DFT results

Crystal, Symmetry, Functional, Remark, Energy above the hull (EAH) [meV per atom]
MoPuEu₂O₆, #12, r2SCAN+U, "One compound that might be among its lowest competing phases, Eu4Mo4O11 (from the Materials Project, space group Pbam, with 76 atoms in its primitive cell), went uncalculated, so the energy above the hull may be too low", 57